AuCuBr6 (R-3) | HISS | theoretical electronic band gap: 0.92 eV
monoclinic Li₃PTeSe₃ (Cm), -0.75% (100) biaxial strain | HSE06 | theoretical electronic band gap: 2.48 eV
cubic GaNiPdZr (F4̄3m) | HSEsol | theoretical electronic band gap: 0.00 eV
orthorhombic strontium monoaluminate (Pnma), under 5 GPa | HSE06 | theoretical electronic band gap: 6.30 eV [lab value: SrAl2O4 (P21) at ambient pressure: band gap 6.5 eV]
Hf2Ta2C3 (I4/mmm) | HSE06 | theoretical electronic band gap: 0.00 eV
rhombohedral AlZnScO₄ (R3m), ε_[0001] = -2.4%, uniaxial | HSE06 | theoretical electronic band gap: 5.19 eV
orthorhombic PtTa (Amm2), lattice parameters set to MoPt values | r²SCAN+rVV10 | theoretical electronic band gap: 0.00 eV [lab value: unstrained PtTa (phase not stated): band gap 0 eV (a metal, no gap)]
cubic GaCu₂Mn (Fm3̄m) | HSEsol | theoretical electronic band gap: 0.00 eV
tetragonal Cu₂LuLaO₂Se₂ (P4mm), -2% (100) biaxial strain | r²SCANh | theoretical electronic band gap: 2.15 eV
rhombohedral Al₇P₄Sb₃ (R3m), lattice parameters set to Ga₇P₄Sb₃ values | HSE06 | theoretical electronic band gap: 0.81 eV
rhombohedral potassium metaniobate (R3̄) | DD-r²SCANH | theoretical electronic band gap: 6.83 eV
KNaF2 (R-3m) | HSE06 | theoretical electronic band gap: 5.62 eV
hexagonal copper diselenide (P6₃/mmc) | HSE06 | theoretical electronic band gap: 0.00 eV [lab value: CuSe2 (phase not stated): band gap 0 eV (a metal, no gap)]
Ga3Al4P3As4 (R3m), on the lattice of In3Al4P3As4 | HSE06 | theoretical electronic band gap: 1.47 eV
antifluorite dimagnesium silicide, (111)-plane biaxial strain: +2%, cell clamped out of plane | HSE06 | theoretical electronic band gap: 0.52 eV [lab value: unstrained Mg2Si (Fm-3m): band gap 0.8 eV (approximate value)]
rhombohedral Al₇N₂P₄As (R3m), lattice parameters set to Ga₇N₂P₄As values | HSE06 | theoretical electronic band gap: 0.45 eV
tetragonal AlAgSiO₄ (I4̄) | HSE06 | theoretical electronic band gap: 3.98 eV
CaCo2Si2 (I4/mmm), +2.4% biaxial strain in the (001) plane, other dimensions held | LDA | theoretical electronic band gap: 0.00 eV
orthorhombic PbCd₂Se₂S₂ (Fmm2) | HSE06 | theoretical electronic band gap: 1.35 eV
tetragonal Co₅Rh (P4/mmm) | r²SCAN+rVV10 | theoretical electronic band gap: 0.00 eV
orthorhombic ordered Mg₀.₂₅Hg₀.₇₅Te (Amm2) | BEEF-vdW | theoretical electronic band gap: 0.00 eV
rhombohedral In₂Y₂Se (R3̄m) | HSE06 | theoretical electronic band gap: 0.00 eV
Ti2CO (P4/mmm) | PBEsol | theoretical electronic band gap: 0.00 eV
trigonal CdSnTe₂ (P3m1), (0001)-plane biaxial strain: +3%, cell clamped out of plane | HSEsol | theoretical electronic band gap: 0.44 eV
tetragonal PdPtMg₂ (P4/mmm) | WC+SOC | theoretical electronic band gap: 0.00 eV
triclinic ordered LiIn₀.₅Al₀.₅Se₀.₅S₁.₅ (P1), -0.8% (001) biaxial strain | M08-HX | theoretical electronic band gap: 5.97 eV
rhombohedral vanadium diboride (R3̄m), ε_[0001] = +1.6%, uniaxial | vdW-DF3-opt1 | theoretical electronic band gap: 0.00 eV [lab value: unstrained VB2 (phase not stated): band gap 0 eV (metallic, no gap)]
orthorhombic Al₃GaN₃P (Amm2), ε_[010] = -1%, uniaxial | mBEEF (remark: doubtful: so small a gap may close between the k-points) | theoretical electronic band gap: 0.08 eV
wurtzite aluminium nitride (P6₃mc), -2.4% (112̄0) biaxial strain | DD-r²SCANH | theoretical electronic band gap: 6.74 eV [lab value: unstrained AlN (2H, P63mc): band gap 6.2 eV (direct)]
tetragonal In₃LiAs₂Te₂ (P4̄m2) | HSE12 | theoretical electronic band gap: 1.40 eV
tetragonal InAg₂Ti (P4mm) | MS1 | theoretical electronic band gap: 0.00 eV
epsilon-Bi2O3 (Pccn) | PBEsol | theoretical electronic band gap: 2.29 eV [lab value: Bi2O3 (α, monoclinic, P21/c): band gap 2.8 eV]